crystal  symmetry  case  method  remark  result  expt.
YScCu2Ga2  P-3m1  -  HSE06  -  elastic constant C33 154.5 GPa; elastic constant C44 50.49 GPa; Poisson's ratio (Hill average) 0.214; longitudinal speed of sound in a polycrystal 5.334 km/s; transverse speed of sound in a polycrystal 3.218 km/s; elastic Debye temperature 403.4 K  -
ordered Cs₂PtSTe₀.₅Se₀.₅  Cm, no. 8  at p = 8 GPa  r²SCAN  without LO-TO splitting  highest zone-center phonon frequency 344 cm⁻¹  -
CsRbCa2Sb2  P4mm  -  r²SCAN  doubtful  mean electron effective mass 0.65 electron masses  -
MgWO₄  P2₁/c, no. 14  -  r2SCANh+SOC  -  calculated band gap 6.61 eV  MgWO4 (P2/c): band gap = 4.95 eV (77 K, excitation threshold of thermally stimulated luminescence)
Mo₄AlSiN₂  P6̄m2, no. 187  -  r²SCAN  -  density of states within about 0.2 eV of the Fermi level 0.821 states/eV per atom  -
ordered NaCuSe₀.₅Te₀.₅  P6̄m2, no. 187  -  PBEsol  -  formation energy -0.50 eV per atom  -
V₃GaO₈  Cm, no. 8  -3.6% uniaxial deformation along [010]  r2SCANh  -  largest spin moment on one atom 1.457 μB; energy relative to the unstrained cell 5.000 meV/atom; uniaxial stress, positive in tension -2.948 GPa  -
YScV₂O₈  I4̄, no. 82  (001) biaxial strain, ε_∥ = +1.5%, ε_⊥ = 0  r²SCAN  -  static dielectric constant 25.8  -
LiCu3TiTe4  P-43m  +4.5% biaxial strain in the (111) plane, other dimensions held  HSE06  -  calculated band gap 1.83 eV  unstrained LiCu3TiTe4 (P-43m): band gap = 1.34 eV (powder, diffuse reflectance)
Rb2BeCdAs2  P-4m2  -  r2SCANh  -  calculated smallest direct gap 1.322 eV  -
Zn₂GeO₄  I4̄2d, no. 122  at p = 9 GPa  PBEsol  -  volume 11.0 Å³ per atom  Zn2GeO4 (R-3) at ambient pressure: volume = 13.41 Å³/atom (diffraction)
ordered In₀.₂₅Al₀.₇₅N  P3m1, no. 156  -  GLLB-SC  -  calculated band gap 2.65 eV  -
Sc₂HfN₂  Immm, no. 71  -  TM  -  volume 13.9 Å³ per atom  -
Ti3S4Se2  P3m1  -  rVV10  -  formation energy -1.33 eV per atom  -
wurtzite BN  -  +2.4% uniaxial deformation along [11̄00]  HSE06  -  calculated band gap 6.63 eV  unstrained BN (hexagonal, P63/mmc): band gap = 5.9 eV
Hf₂TiN  P6₃/mmc, no. 194  -  HSE06  without LO-TO splitting  highest zone-center phonon frequency 510 cm⁻¹  -
In₂AlAs₃  Cmc2₁, no. 36  -  PBEsol  -  volume 26.2 Å³ per atom  -
KPt2P2  I4/mmm  -  HISS  -  calculated band gap 0.00 eV  -
YPdP  P6₃/mmc, no. 194  -  LDA  -  density of states within about 0.2 eV of the Fermi level 0.374 states/eV per atom  -
B1 RbCl  -  -  TPSS  -  calculated smallest direct gap 5.481 eV  band gap = 8.2 eV (rocksalt, 80 K, direct, Γ15(3/2)-Γ1 interband threshold, optical absorption)
KAgF6  R-3m  at 6 GPa  r2SCAN+D4  -  calculated smallest direct gap 1.841 eV  -
BaZrN2  I-42d  -  SevenNet-0+D3(BJ) (machine-learned potential)  -  volume 19.8 Å³ per atom  -
ordered Sc₀.₅Ga₀.₅N  R3̄m, no. 166  fixed ScInN₂ cell  LDA  -  hole mass (harmonic mean over directions) 0.595 m_e  -
LiIrSe2  R-3m  -1.5% biaxial strain in the (11-20) plane  LDA  -  energy relative to the unstrained cell 2.780 meV/atom; mean in-plane stress, positive in tension -1.742 GPa  -
ordered In₂P₀.₅Sb₀.₅Bi  P4̄m2, no. 115  -  r²SCAN  -  density 6.253 g/cm³; mean distance to the nearest neighbour 2.780 Å; lattice constant a 4.587 Å; lattice constant c 13.00 Å; mean distance from the Bi site to its 4 nearest neighbours 2.883 Å  -
KAlTe₂  C2, no. 5  -  vdW-DF3-opt1  -  hole mass (harmonic mean over directions) 1.073 m_e  -
BeCdHgS₃  P3m1, no. 156  -  PBEsol  doubtful  mean electronic relative permittivity 7.301; mean lattice thermal conductivity at 300 K 1.395 W/(m K); lattice thermal conductivity across the c axis at 300 K 1.563 W/(m K); lattice thermal conductivity along the c axis at 300 K 1.058 W/(m K); mean lattice thermal conductivity at 300 K with a single isotope of each element 1.405 W/(m K); long-wavelength refractive index (mean over directions) 2.702  -
MnNi₃S₄  P4̄3m, no. 215  -  PET-OMat-S (machine-learned potential)  without LO-TO splitting  highest zone-center phonon frequency 426 cm⁻¹  -
WRuCo₂  I4̄m2, no. 119  -  PET-OMat-S (machine-learned potential)  -  formation energy 0.03 eV per atom  -
ZnPbSn₂P₃Sb  P1, no. 1  -1% (100) biaxial strain  PBEsol  -  lowest optical phonon at the zone centre (negative if imaginary) 49.24 cm⁻¹  -
3C-SiC  F-43m  +1.5% biaxial strain in the (111) plane  r²SCAN  -  lattice constant a 4.396 Å; density 3.135 g/cm³; mean distance to the nearest neighbour 1.889 Å; shortest distance from Si to its first shell of neighbours 1.889 Å; longest distance from Si to its first shell of neighbours 1.909 Å; strain normal to the (111) plane -0.269 %  unstrained SiC (cubic, F-43m): density = 3.2 g/cm³ (298 K); unstrained SiC (fcc, F-43m): a = 4.35 Å
Ag₂Sn  C2/c, no. 15  -  LDA  doubtful: it includes the strain energy of another functional's geometry  formation energy 0.01 eV per atom  -